Simulation summary

tetragonal TaPd2Pt (P4/mmm) was studied in r2SCAN, where its volume equals 15 Å³/atom.

Ag2SnSTe2 (Cmc21) was studied in optPBE-vdW, where its volume equals 31 Å³/atom.

Within PBEsol, monoclinic Cu2ZnSiS2Te2 (C2) is found to have a volume of 21 Å³/atom.

Within PBEsol, tetragonal TiPtNiZn (I-4m2) (-1.5% [100] uniaxial strain) is found to have a volume of 13 Å³/atom.

orthorhombic SrMg2O3 (Immm) was studied in PBEsol, where its volume equals 12 Å³/atom.

Within PBEsol, Mg2TaN3 (Cmc21) is found to have a volume of 13 Å³/atom.

In experiments on unstrained SnSe2 (P-3m1), the volume is 25.64 Å³/atom (diffraction). Within AM05, tetragonal SnSe2 (I-42d) (-4.5% [110] uniaxial strain) is found to have a volume of 32 Å³/atom.

Ag2CdGeS2Se2 (C2) was studied in PBEsol, where its volume equals 24 Å³/atom.

Within r2SCAN, hexagonal TiNiIn (P-62m) is found to have a volume of 16 Å³/atom.

Within SevenNet-l3i5+D3(BJ) (machine-learned potential), tetragonal Cu2GaBTe4 (I-4) (-0.5% [100] uniaxial strain) is found to have a volume of 24 Å³/atom.

hexagonal HfZrCGe (P-6m2) was studied in HSE12s, where its volume equals 16 Å³/atom.

Within HSE06, trigonal CaLaIr (P3m1) is found to have a volume of 33 Å³/atom.

Experiment gives AgAlO2 (P63/mmc) a volume of 11.09 Å³/atom (diffraction). Within MS-PBEl, AgAlO2 (P63/mmc) is found to have a volume of 11 Å³/atom.

Within SG4, tetragonal Ta4MnCo (I422) is found to have a volume of 15 Å³/atom.

Measurements on unstrained Cu2ZnSnSe4 (I-42m) find a volume of 22.93 Å³/atom (diffraction). Within r²SCAN+D3(BJ), tetragonal Cu2ZnSnSe4 (I-42m) (biaxial ε∥ = -1%, (110) plane) is found to have a volume of 22 Å³/atom.

When ZnS (F-43m) is measured, the volume is 19.09 Å³/atom (diffraction). Within mBEEF, zinc-blende ZnS (F-43m) is found to have a volume of 20 Å³/atom.

monoclinic TaAu4 (C2/m) was studied in HSE06, where its volume equals 17 Å³/atom.

Within rev-vdW-DF2, trigonal Mg2Al2S3Te2 (P-3m1) is found to have a volume of 24 Å³/atom.

Within PBEsol, tetragonal MgCu4P2 (P4_2/mnm) (biaxial ε∥ = -0.8%, (001) plane) is found to have a volume of 13 Å³/atom.

La2PTe (P4/mmm) was studied in PET-OMat-S (machine-learned potential), where its volume equals 31 Å³/atom.

Within r2SCAN, LaInS2 (R-3m) is found to have a volume of 29 Å³/atom.

In5GaAsPSb4 (Cm) was studied in BEEF-vdW, where its volume equals 33 Å³/atom.

Experimentally, HfGe2 (Cmcm) has a volume of 18.03 Å³/atom (diffraction). orthorhombic HfGe2 (Fddd) was studied in SOGGA, where its volume equals 17 Å³/atom.

In experiments on ZnSe (P63mc) at ambient pressure, the volume is 22.39 Å³/atom (diffraction). Within LDA, wurtzite ZnSe (P6_3mc) (under an applied pressure of 1 GPa) is found to have a volume of 21 Å³/atom.